beta-oxalic acid (C2H2O4): theory against experiment

Formation energy. Calculations give -1.085 eV/atom with r2SCAN+rVV10 and -1.07 eV/atom with r2SCAN+D4. Experiment gives -827.5 kJ/mol, or -1.072 eV/atom (formation enthalpy, powder, 298.15 K, solution calorimetry).

Volume. Calculations give 9.321 Å³/atom with rVV10, 8.94 Å³/atom with r2SCAN+rVV10, 8.542 Å³/atom with PBEsol+D3, 9.723 Å³/atom with HSE06+D3(BJ) and 9.17 Å³/atom with r2SCAN+D4. Experiment gives 9.57 Å³/atom (156 K, diffraction), 9.77 Å³/atom (264 K, diffraction), 9.70 Å³/atom (228 K, diffraction) and 9.65 Å³/atom (192 K, diffraction).